Calculated properties

According to HSE06, stannite ZnAg2GeS4 has a calculated minimum direct band gap of 1.729 eV and a hole effective mass (harmonic mean over directions) of 0.452 m₀. When it is measured, the band gap is 2.5 eV (tetragonal).
According to LDA, ZnPbBe2Te4 (space group P3m1, No. 156) (on the lattice of Be2HgZnTe4) has a calculated minimum direct band gap of 1.161 eV.
According to HSE06, InAlPAs (space group Pmm2) (+3% biaxial strain in the (001) plane) has a calculated minimum direct band gap of 1.782 eV.
At the RS-DDH level, MgTa2O6 (space group P42/mnm) (-3% biaxial strain in the (001) plane) shows a calculated minimum direct band gap of 5.246 eV. In the lab, unstrained MgTa2O6 (P42/mnm) shows a band gap of 4.28 eV (absorption edge in optical transmission).
At the HSE12 level, In2MgGeN4 (space group I-42m, No. 121) (on the lattice of MgIn2SnN4) shows a calculated minimum direct band gap of 1.916 eV.
At the PBEsol level, BaCuAgGeS3Se (space group P1) shows a calculated minimum direct band gap of 0.814 eV.
According to r2SCAN, AlIn2ScN4 (space group R3m, No. 160) (+2% biaxial strain in the (0001) plane, other dimensions held) has a calculated minimum direct band gap of 1.932 eV.
At the GW (G0W0@r²SCAN) level, ZrS2 (space group R-3m) (+1.5% biaxial strain in the (0001) plane) shows a calculated minimum direct band gap of 2.559 eV.
At the HSE06 level, CdZnMg2Se4 (space group Cm, No. 8) (+2% biaxial strain in the (010) plane) shows a calculated minimum direct band gap of 2.370 eV.
According to M08-SO, WO3 (tungsten(VI) oxide) (space group Pbcn, No. 60) (at 12 GPa) has a calculated minimum direct band gap of 6.067 eV. Measurements on WO3 (P21/c) at ambient pressure find a smallest direct gap of 3.5 eV (direct optical gap, photoelectrochemical).
According to PBE0, InAuHf (space group F-43m, No. 216) (+1% biaxial strain in the (001) plane) has a calculated minimum direct band gap of 1.734 eV.
According to DSH+SOC, PtRuTiHfSb2 (space group Cc, No. 9) (+2.4% uniaxial strain along [010]) has a calculated minimum direct band gap of 1.392 eV.
At the DSH level, MgS (magnesium sulphide) (space group P4_2/mnm, No. 136) (+1% biaxial strain in the (110) plane) shows a calculated minimum direct band gap of 5.405 eV.
According to HISS, zircon-type scandium vanadate (at 4 GPa) has a calculated minimum direct band gap of 5.090 eV. Experimentally, ScVO4 (I41/amd) at ambient pressure has an optical gap of 3.49 eV (77 K, lowest band of the luminescence excitation spectrum).
At the HISS+SOC level, SnHf2Ba3O9 (space group P-3m1, No. 164) (on the lattice of Ba3Ti2SnO9) shows a calculated minimum direct band gap of 7.190 eV.
At the GW (G0W0@PBEsol) level, Al2Ga3As3P2 (space group Cm, No. 8) (+2.25% shear strain between [001] and [010]) shows a calculated minimum direct band gap of 1.964 eV.
At the WC level, LaScO3 (lanthanum scandate) (space group R3c, No. 161) shows a calculated minimum direct band gap of 4.069 eV. In the lab, LaScO3 (Pnma) shows a band gap of 6.0 eV (onset of optical conductivity).
According to HSE06, Li4NaNBr2 (space group R-3m, No. 166) has a calculated minimum direct band gap of 2.535 eV, a hole effective mass (harmonic mean over directions) of 1.064 m₀, a polycrystalline shear modulus in the Voigt-Reuss-Hill approximation of 20.90 GPa, a modulus of elasticity (Hill average) of 52.00 GPa, a C11 of 62.45 GPa and a C12 of 24.82 GPa.
According to r2SCAN, GaKPH (space group P3m1, No. 156) has a calculated minimum direct band gap of 2.336 eV.
According to LAK, ordered GaAs0.25Sb0.75 (space group Pmm2, No. 25) has a calculated minimum direct band gap of 0.539 eV. Experimentally, GaAs0.25Sb0.75 (alloy, F-43m) has a band gap of 0.68 eV (polycrystal, 300 K, optical).
At the HSE06+D3 level, alpha-N (space group Pa-3) (at 1 GPa) shows a calculated minimum direct band gap of 9.365 eV. As measured, N2 (Pa-3) has an optical gap of 8.5 eV (film, 6 K, VUV absorption).
According to sX-LDA, Mg2BaSb2 (space group I4/mmm, No. 139) (on the lattice of BaMg2Bi2) has a calculated minimum direct band gap of 1.034 eV.
At the HSE06 level, BaScSiF (space group P4/nmm) (+1.5% biaxial strain in the (100) plane, other dimensions held) shows a calculated minimum direct band gap of 1.407 eV, a total energy per atom referenced to zero strain of 3.507 meV atom⁻¹ and a ⟨σ_∥⟩ (tension positive) of 1.440 GPa.
At the HSE06 level, Al2InN3 (space group P3m1, No. 156) (-2% uniaxial strain along [0001]) shows a calculated minimum direct band gap of 2.498 eV.
According to GLLB-SC, HgCd5STe5 (space group P3m1, No. 156) has a calculated minimum direct band gap of 0.544 eV.
According to PBEsol+D3(BJ), SiO2 (silicon dioxide) (space group C2, No. 5) (-1.6% biaxial strain in the (010) plane) has a calculated minimum direct band gap of 5.793 eV. In the lab, unstrained SiO2 (P42/mnm) shows an optical gap of 8.75 eV (single crystal, 290 K, optical absorption threshold).
At the HSE06 level, WLaBaKO6 (space group F-43m, No. 216) shows a calculated minimum direct band gap of 3.991 eV.
According to r²SCAN+D3(BJ), ordered Cd0.75Zn0.25Se (space group R3m, No. 160) has a calculated minimum direct band gap of 1.065 eV.
According to DD-RSH-CAM, Sb4O2S2TeSe (space group Cm, No. 8) (+2% uniaxial strain along [010], other dimensions held) has a calculated minimum direct band gap of 1.458 eV.
According to r2SCAN, SnBe2SiP4 (space group I-4, No. 82) (+1% biaxial strain in the (001) plane) has a calculated minimum direct band gap of 1.547 eV.
According to LDA, ordered Ge0.25Si0.75 (space group P-6m2, No. 187) has a calculated minimum direct band gap of 0.700 eV.
At the DD-RSH-CAM level, BeZn5Te6 (space group P3m1) shows a calculated minimum direct band gap of 2.775 eV.